compound  space group  experiment  theory  result
iron oxide Fe2O3  C2/m, monoclinic  Fe2O3 (corundum, R-3c): smallest direct gap 2.58 eV (photoelectrochemical spectral response); Fe2O3 (α, R-3c): density 5.24 g/cm³ (mineral)  hybrid DFT (HSE06)  calculated smallest direct band-gap energy Eg,dir 3.21 eV; mass density 4.81 g cm⁻³
cobalt iron aluminum oxide CoFe4AlO8  R3m, rhombohedral  -  r2SCAN+U  bipolar splitting 1.37 eV
LiBF4  I-4, tetragonal  -  hybrid DFT (HSE06)  calculated VBM–CBM gap 10.26 eV
intermetallic PaMg2  R-3m, rhombohedral  -  DFT (r2SCAN)  maximum local magnetic moment 0.55 Bohr magnetons; saturation magnetic polarisation Js 0.15 T; magnitude of the spin polarisation P at the Fermi energy 44 %
NaOH  P2_13, cubic  NaOH (Cmcm): density 2.03 g/cm³, cohesive energy 999.75 kJ/mol (298 K)  DFT (r2SCAN)  mass density 2.20 g cm⁻³; formation energy with respect to competing phases 38 meV per atom; cohesive energy per atom 3.49 eV per atom
intermetallic Ta2VNi3  P6_3/mmc, hexagonal  -  DFT (r2SCAN)  net spin moment 0.17 μ_B/atom
scandium iridium platinum germanide Sc2IrPtGe2  Pnma, orthorhombic  -  the learned potential PET-MAD, at its own relaxed structure and not DFT's  mean atomic volume of the MLFF-optimized structure 16.96 Å³/atom; E_f (MLIP energies, MLIP-relaxed geometries) -1.041 eV per atom; formation energy with respect to competing phases, with relaxations and energies from the same ML interatomic potential 61 meV per atom
barium vanadium oxide BaVO3  P6_3/mmc, hexagonal  -  DFT (r2SCAN)  formation enthalpy -2.98 eV per atom
Mn2Ba4O5S  C222_1, orthorhombic  -  a learned potential, on a structure that the potential relaxed and DFT didn't  equilibrium volume V0 from ML force field relaxation only (no DFT relaxation) 20.30 Å³/atom; ΔEf with both energy and relaxation from an ML potential instead of DFT -2.467 eV per atom; ΔE_MLIP vs. competing phases (MLIP-relaxed, not DFT-relaxed) 87 meV per atom
Hf2NS2  P-3m1, trigonal  -  r2SCAN+rVV10  mass density 8.34 g cm⁻³; formation energy with respect to competing phases 139 meV per atom; cohesive energy per atom 6.65 eV per atom; electronic density of states at the Fermi level N(EF) 0.21 per eV per atom
strontium calcium iron oxide SrCaFe2O6  Cm, monoclinic  -  DFT (r2SCAN)  mass density 5.10 g cm⁻³; formation energy with respect to competing phases 16 meV per atom; cohesive energy per atom 5.29 eV per atom; electronic density of states at the Fermi level N(EF) 0.09 per eV per atom
Tl2Pb2S3  C2/c  -  r2SCAN+rVV10  net spin moment 0.00 μ_B/atom
rubidium thallium fluoride RbTl4F5  I-4, tetragonal  -  PBE0  calculated VBM–CBM gap 4.91 eV
thallium copper oxide TlCuO2  Cmcm, orthorhombic  -  r2SCAN+rVV10  mass density 7.72 g cm⁻³; formation energy with respect to competing phases 117 meV per atom; cohesive energy per atom 3.73 eV per atom
KCdAu3C6N6  P312, trigonal  -  r2SCANh  formation enthalpy 0.12 eV per atom
Fe3Os3Ga2  P-4m2  -  DFT (r2SCAN)  maximum local magnetic moment 2.91 Bohr magnetons; saturation magnetic polarisation Js 1.03 T; magnitude of the spin polarisation P at the Fermi energy 23 %; ferromagnetic stabilization energy relative to the lowest competing magnetic order 15 meV per magnetic atom
Ca3BN3  Cmcm  -  DFT (r2SCAN)  formation enthalpy -1.09 eV per atom
CsNO3  P6_3mc, hexagonal  CsNO3 (P31): volume 18.00 Å³/atom (diffraction)  r2SCAN+rVV10  V/N 19.2 Å³/atom
scandium rhodium boride Sc2Rh6B  Fm-3m, cubic  -  DFT-PBE  calculated VBM–CBM gap 0.00 eV
zinc gallium zirconium nitride Zn2GaZr2N5  R3m, rhombohedral  -  r2SCAN+rVV10  net spin moment 0.00 μ_B/atom
monoclinic Yb2O3  -  -  DFT-PBEsol  non-f band gap (PBEsol, valence from the Hubbard-I limit) 4.1 eV
mercury iron sulfide HgFe2S4  P-42m, tetragonal  -  DFT (r2SCAN)  maximum local magnetic moment 3.42 Bohr magnetons; saturation magnetic polarisation Js 0.00 T; ferromagnetic stabilization energy relative to the lowest competing magnetic order -485 meV per magnetic atom
intermetallic YMnNi  Cmcm, orthorhombic  -  DFT (r2SCAN)  mass density 6.51 g cm⁻³; formation energy with respect to competing phases 32 meV per atom; cohesive energy per atom 4.23 eV per atom; electronic density of states at the Fermi level N(EF) 0.63 per eV per atom
wolframite NbInO4  -  -  DFT-PBE  formation enthalpy -2.23 eV per atom
intermetallic Gd4Pd9Sn3  Pm-3m, cubic  -  DFT (r2SCAN)  formation enthalpy -0.77 eV per atom
chalcopyrite CuBSe2  -  -  an optimally tuned hybrid with spin-orbit coupling  calculated VBM–CBM gap 2.45 eV
tantalum tungsten carbide Ta3W2C4  P-3m1, trigonal  -  DFT (r2SCAN)  formation enthalpy -0.43 eV per atom
sodium chloride NaCl  -  band gap 8.5 eV (NaCl structure, approximate value)  evGW0 from r2SCAN  minimum direct band gap (evGW0) 8.99 eV
Fe2P2O7  P-1, triclinic  volume 11.12 Å³/atom (diffraction)  r2SCAN+U  V/N 11.2 Å³/atom
cubic spinel MnCo2O4  -  saturation moment per atom 0.014 μB (spinel, 0 K, approximate)  r2SCAN+U  maximum local magnetic moment 3.92 Bohr magnetons; saturation magnetic polarisation Js 0.00 T; ferromagnetic stabilization energy relative to the lowest competing magnetic order -18 meV per magnetic atom
sodium palladium bromide Na2PdBr6  C2/m, monoclinic  -  r2SCAN+rVV10  net spin moment 0.00 μ_B/atom
MgSiO3  Pm-3m  MgSiO3 (Pbca): volume 10.41 Å³/atom (diffraction)  DFT (r2SCAN)  V/N 8.5 Å³/atom